Calculations on AlH3 in R-3c (-2.4% biaxial strain in the (0001) plane, other dimensions held) with r2SCAN meta-GGA (remark: doubtful) yield a harmonic average of the effective mass of holes over crystal directions of 1.549 mₑ.
Calculations on Cd3GeO4 in Cm with r2SCAN+rVV10 yield a formation energy of -1.24 eV per atom.
Calculations on CaZnAsI in Pmm2 with GGA-PBE yield an average electron effective mass of 0.22 mₑ.
With HSE06@PBE, we obtain for GaAlO3 in R3 a calculated lowest direct band-gap energy E_dir of 5.846 eV. As measured, GaAlO3 (alloy, R-3c) has a band gap of 6.45 eV (film, XPS energy-loss onset).
With TPSS, we obtain for manganese telluride (MnTe) in P6_3/mmc (remark: not the ground state) a magnetic moment of 1.95 μB/atom.
With GGA-PBEsol, we obtain for HfSi3C3Sn in Cm a formation energy of 0.17 eV per atom.
Calculations on Ti2Cl3I3 in Amm2 (-1% uniaxial strain along [100]) with optB88-vdW yield a maximum local spin moment of 0.001 μ_B.
With GGA-PBEsol, we obtain for Ir2PtPdSi4 in Pm (-1.6% biaxial strain parallel to (001)) a calculated band-gap energy of 0.00 eV.